AgTaF6 (P42/mcm): theory against experiment

Lattice constant c: calculated: DFT (PBEsol) 9.419 Å; r2SCAN meta-GGA 9.335 Å | expt.: 9.605 Å (diffraction)
Lattice constant a: calculated: DFT (PBEsol) 5.011 Å; r2SCAN meta-GGA 5.005 Å | expt.: 4.995 Å (diffraction)
Volume: calculated: r2SCAN+rVV10 14.3 Å³/atom; PET-MAD-S 1.6 (machine-learned potential) 14.61 Å³/atom; HSE06 hybrid DFT 15.69 Å³/atom; mBEEF 15.4 Å³/atom; DFT (PBEsol) 14.78 Å³/atom; SevenNet-0 (machine-learned potential) 15.69 Å³/atom; SG4 15.12 Å³/atom; r2SCAN meta-GGA 14.7 Å³/atom; r2SCAN0+SOC 14.72 Å³/atom; DFT (PBE) 16 Å³/atom | expt.: 14.98 Å³/atom (diffraction)